Formula & Space group & Case & Method & Remark & Average volume per atom [A^3/atom] & experimental value \\
\hline
breithauptite (NiSb) & P63/mmc & +1.5% biaxial strain in the (0001) plane & GGA-PBE & - & 18 & unstrained NiSb (P63/mmc): volume = 17.28 Å³/atom (diffraction) \\
Ag2In2PF & P4mm & at 10 GPa & LDA & - & 16 & - \\
Ba$_{2}$ZrHfO$_{6}$ & No. 123 & 8 GPa & r²SCAN & - & 14 & - \\
Mg4SeTe3 & P-4m2 & - & TPSS & - & 32 & - \\
SbScSe$_{2}$Te & No. 160 & - & optB88-vdW & - & 28 & - \\
Si2N2O & Cmc21 & -1.5% biaxial strain in the (010) plane & PET-OMat-S+D3(BJ) (machine-learned potential) & - & 12 & unstrained Si2N2O (Cmc21): volume = 11.76 Å³/atom (diffraction) \\
Al$_{2}$B$_{4}$N$_{3}$P$_{3}$ & No. 38 & - & PET-OMAD-S+D3(BJ) (machine-learned potential) & - & 12 & - \\
marcasite iron disulfide & - & ε_[001] = -0.8%, uniaxial & PET-OMat-S (machine-learned potential) & - & 14 & unstrained FeS2 (Pnnm): volume = 13.61 Å³/atom (diffraction) \\
ordered HgS$_{0.2}$Te$_{0.8}$ & No. 160 & - & MACE-MPA-0 (machine-learned potential) & - & 35 & - \\
TaSbCl & No. 156 & - & PBE+D3(BJ) & - & 21 & - \\
La$_{2}$RuAlO$_{6}$ & No. 148 & ε_[0001] = -1.5%, uniaxial & GGA-PBE & - & 12 & - \\
Nb7MoN8 & Pmm2 & +2.4% biaxial strain in the (010) plane & MACE-MPA-0 (machine-learned potential) & - & 11 & - \\
tetragonal PbVO$_{3}$ & - & biaxially strained by +1.6% in the (110) plane & GGA-PBEsol & - & 14 & unstrained PbVO3 (P4mm): volume = 13.53 Å³/atom (300 K, diffraction) \\
Mg$_{5}$CuO$_{6}$ & No. 12 & - & GGA-PBE & - & 10 & - \\
MnTiO2Br2 & Pmm2 & +1% uniaxial strain along [100] & rev-vdW-DF2 & - & 19 & - \\
WO3 & Pm-3m & - & GGA-PBEsol & doubtful: two programs disagree under PBEsol & 14 & WO3 (P21/c): volume = 13.22 Å³/atom (diffraction) \\
t-tellurium & - & ε_[1-100] = +1%, uniaxial & r2SCAN+D4 & - & 35 & unstrained Te (P3121): volume = 33.94 Å³/atom (diffraction) \\
K$_{4}$MgMn$_{3}$F$_{12}$ & No. 229 & - & PBE+U & - & 15 & - \\
HfZrSiGeO$_{8}$ & No. 119 & biaxially strained by +3.6% in the (001) plane & PET-MAD-S 1.6 (machine-learned potential) & - & 12 & - \\
Na$_{6}$PBi & No. 166 & biaxially strained by +3.6% in the (0001) plane & PBE+D3(BJ) & - & 25 & - \\
h-boron nitride & - & - & vdW-DF2 & - & 10 & volume = 9.04 Å³/atom (diffraction) \\
copper (Cu) & - & - & r²SCAN & - & 11 & volume = 11.58 Å³/atom (diffraction) \\
ordered W$_{0.5}$Mo$_{0.5}$O$_{2}$ & No. 8 & 4 GPa & rev-vdW-DF2 & - & 11 & - \\
Al3Ti2 & R-3m & - & SevenNet-l3i5 (machine-learned potential) & - & 17 & - \\
ordered Ta$_{1.5}$Nb$_{1.5}$Pb & No. 25 & - & MACE-MPA-0 (machine-learned potential) & - & 19 & - \\
Ga$_{5}$BN$_{3}$P$_{3}$ & No. 8 & - & MACE-MPA-0 (machine-learned potential) & - & 14 & - \\
ordered CdS$_{0.5}$Se$_{0.5}$ & No. 156 & biaxially strained by -1.5% in the (0001) plane & GGA-PBE & - & 28 & - \\
C54 niobium disilicide & No. 70 & - & MACE-MPA-0 (machine-learned potential) & - & 15 & NbSi2 (P6222): volume = 14.60 Å³/atom (diffraction) \\
ordered Sn$_{0.25}$Si$_{0.75}$C & No. 215 & biaxially strained by -1% in the (111) plane & GGA-PBE & - & 12 & - \\
Si3C & P3m1 & - & GFN1-xTB (tight binding) & - & 16 & - \\
silicon carbide (SiC) & No. 156 & - & GFN1-xTB (tight binding) & - & 11 & SiC (24-layer polytype, R3m): volume = 10.37 Å³/atom (diffraction) \\
ZrSi$_{3}$O$_{8}$ & No. 12 & - & PET-OMat-S (machine-learned potential) & - & 9 & - \\